Calculated properties

DFT (PBE) gives monoclinic C1 O8 Si3 [C2, no. 5] a direction-averaged hole mass mh (harmonic mean) of 2.250 m_0.

HSE06@PBE predicts that cubic ordered CdTe0.75Se0.25 [P-43m, no. 215] has a calculated electronic band gap of 1.4 eV.

DFT (PBEsol) predicts that trigonal In3 Ni1 Pd1 [P3m1, no. 156] (ε = +1.5% along [11-20], all other strain components zero) has an avg. NN distance rNN of 2.683 Å, a min. Ni–1NN distance of 2.649 Å and a longest Ni bond length in the first coordination shell of 3.036 Å.

DFT-LDA predicts that orthorhombic Br3 Cs2 F3 Pt1 [Fmm2, no. 42] (in the Cs2PtCl3F3 lattice) has a calculated smallest valence-to-conduction band gap at the same k-point of 1.270 eV.

In experiments on unstrained TiN (rock-salt (B1), Fm-3m), the band gap is 0 eV (a metal, no gap). DFT-LDA gives titanium mononitride (TiN) (ε = +1% along [110], all other strain components zero) a calculated electronic band gap of 0.0 eV.

HSE06@PBE gives GeF2 [Pnma] (+3% uniaxial strain along [010]) a calculated electronic band gap of 5.3 eV.

PBE+U predicts that orthorhombic B1 Mn1 O4 Sc1 [Pmc21, no. 26] has a unit-cell edge length a of 3.321 Å, a lattice parameter b of 9.677 Å and a cell length c of 9.710 Å.

MEAM (force field) gives monoclinic Co2 Fe1 [C2/m, no. 12] (+0.75% [001] uniaxial strain) a volume of 11 A^3/atom.

MACE-MPA-0 (machine-learned potential) gives monoclinic C2 Mo1 Nb2 Ti1 [Cm, no. 8] a K0 of 217 GPa.

DFT (PBEsol) predicts that trigonal ordered MgS0.5Te0.5 [P3m1, no. 156] (ε_biax = +2% in the (0001) plane, all other strains zero) has a static dielectric constant of 9.

Experimentally, Zr (P63/mmc) has a bulk modulus of 95.3 GPa (polycrystal, ultrasonic interferometry). CHGNet 0.3.0 (machine-learned potential) predicts that β-zirconium [Im-3m, no. 229] (remark: doubtful: the cell is unstable against strain in DFT) has a K0 of 94 GPa.

SCAN gives B1 terbium monoarsenide (ε_biax = -1.5% in the (001) plane) a net magnetization of 3.0 μB/atom.

PET-MAD-S 1.6 (machine-learned potential) predicts that hexagonal C2 N3 Nb4 V1 [P-6m2, no. 187] (ε = -2.25% along [11-20], all other strain components zero) has an E(ε) − E(0) of 8.540 meV/atom and a longitudinal stress in uniaxial tension (+) or compression (−) of -11.69 GPa.

DFT (PBEsol) gives Ga2AsCl [Pmn21] a direction-averaged hole mass mh (harmonic mean) of 0.618 m_0, an arithmetic mean of the Voigt and Reuss shear moduli of 10.26 GPa, a polycrystalline Young's modulus (Hill) of 27.32 GPa, a νH of 0.331 and a longitudinal wave velocity of the polycrystalline aggregate of 3.192 km/s.

DFT-LDA predicts that cubic yttrium trifluoride (YF3) [Pm-3m, no. 221] has a calculated smallest valence-to-conduction band gap at the same k-point of 7.501 eV.

DFT (PBEsol) predicts that HfSiO4 [P2] (on the lattice of TiSiO4) has an avg. NN distance rNN of 1.691 Å and a mean Hf-site bond distance (CN = 4) of 1.917 Å.